Computed values

We ran PBEsol on BiNiO3 (R3c, rhombohedral) ((0001) biaxial strain, ε = -0.8%) and found that its volume is 11.0 Å³/atom. When AlB2-type MgB2 (P6/mmm) (at 9 GPa) is calculated with r2SCAN, the volume is 9.0 Å³/atom. Experiment gives MgB2 (P6/mmm) at ambient pressure a volume of 9.68 Å³/atom (diffraction). We ran r2SCAN on ordered In0.75Ga0.25P (P3m1, trigonal) (uniaxial strain ∥ [1-100]: -1%) and found that its volume is 24.2 Å³/atom. When NaCl-type SrSe is calculated with PW91, the volume is 31.2 Å³/atom. Experiment gives SrSe (Fm-3m) a volume of 30.23 Å³/atom (diffraction). We ran PBE on ordered PbZr0.5Ti0.5O3 (Pmm2, orthorhombic) ((010) biaxial strain, ε = +1%) and found that its volume is 14.5 Å³/atom. We ran PBE+D4 on Cd5ZnS3Se3 (P3m1, trigonal) ((0001) biaxial strain, ε = -1%) and found that its volume is 25.9 Å³/atom. We ran EAM (force field) on TiTa (P4/mmm, tetragonal) and found that its volume is 17.5 Å³/atom. We ran MACE-MPA-0 (machine-learned potential) on Nd2NiO4 (Fmmm) and found that its volume is 13.0 Å³/atom. Measurements on Nd2NiO4 (Cmce) find a volume of 13.00 Å³/atom (diffraction).